Simulation summary

r²SCAN gives KSbO₃ (Pm3̄m) a volume of 12.4 Å³/atom. In experiments on KSbO3 (R-3), the volume is 15.11 Å³/atom (diffraction). r2SCAN+rVV10 gives GaInTeSe (P6₃mc) a volume of 29.8 Å³/atom.